## monoclinic V(NH3)O2F [Pc, #7]
r²SCAN+D4 results
volume: 8.8 Å³/atom

## ScInO3 [Ibca]
r²SCAN results
volume: 12.5 Å³/atom

## orthorhombic Nb8Zn4Ga20H [Pmm2, #25], spin-restricted
r²SCAN results
volume: 15.2 Å³/atom

## tetragonal SrAu2F8 [I-4, #82]
r²SCAN+rVV10 results
volume: 14.6 Å³/atom

## majindeite (Mg2Mo3O8)
r²SCAN results
volume: 10.9 Å³/atom
expt.: volume 10.93 Å³/atom (293 K, diffraction)

## triclinic InGeF7 [P-1, #2]
r²SCAN results
volume: 12.1 Å³/atom

## triclinic CuSb6O8(SO4)2 [P-1, #2]
r²SCAN+U+rVV10 results
volume: 14.5 Å³/atom
expt.: volume 14.58 Å³/atom (293 K, diffraction)

## triclinic Os2Ga5Si [P1, #1], spin-restricted
r²SCAN results
volume: 17.4 Å³/atom

## Mg2TeS [Pnma]
r²SCAN results
volume: 27.5 Å³/atom

## tetragonal Hf2GaAl [P4/mmm, #123]
r²SCAN results
volume: 18.3 Å³/atom

## CsLiUSe3 [Cmcm]
r²SCAN+rVV10 results
volume: 29.9 Å³/atom

## rhombohedral Ca3TeO6 [R-3, #148]
r²SCAN results
volume: 14.0 Å³/atom

## monoclinic Ba12V4O19 [C2/m, #12]
r²SCAN results
volume: 17.9 Å³/atom

## tetragonal FePt [P4/nmm, #129]
r²SCAN results
volume: 13.9 Å³/atom
expt.: FePt (P4/mmm): volume 13.80 Å³/atom (diffraction)

## Cs3CoFeWN4 [P1]
r²SCAN results
volume: 23.2 Å³/atom

## monoclinic Sc2Cr2C3 [C2/m, #12]
r²SCAN results
volume: 11.7 Å³/atom